At the PBE level, antifluorite K$_{2}$Te ((001) biaxial strain, ε = -1%) shows a calculated band gap E$_{g}$ of 2.21 eV. According to HSE06@PBE, InGaN2 in P-4m2 has a calculated band gap E$_{g}$ of 1.37 eV. In the lab, In0.5Ga0.5N (alloy, wurtzite, P63mc) shows a band gap of 1.75 eV (film, 295 K, optical absorption). At the PBE0 level, ZnCdS$_{2}$ in P$\bar{4}$m2, #115 shows a calculated band gap E$_{g}$ of 3.08 eV. According to PBEsol, GaP (+1.6% equibiaxial strain in (001), other strain components zero) has a calculated band gap E$_{g}$ of 1.37 eV. In the lab, unstrained GaP (zincblende, F-43m) shows a band gap of 2.25 eV (300 K). At the PBEsol level, InP (uniaxially strained by +1.2% along [111]) shows a calculated band gap E$_{g}$ of 0.49 eV. When unstrained InP (zinc-blende, F-43m) is measured, the band gap is 1.29 eV. At the PBEsol level, ZnMgTe$_{2}$ in P$\bar{4}$m2, #115 shows a calculated band gap E$_{g}$ of 1.54 eV. At the HSE06@PBE level, KLaS2 in R-3m (at 3 GPa) shows a calculated band gap E$_{g}$ of 3.42 eV. When KLaS2 (R-3m) is measured, the band gap is 3.82 eV (doped, band edge in photoluminescence excitation). According to GW (G0W0 from LDA), Al3PAs2 in P3m1 has a calculated band gap E$_{g}$ of 1.79 eV.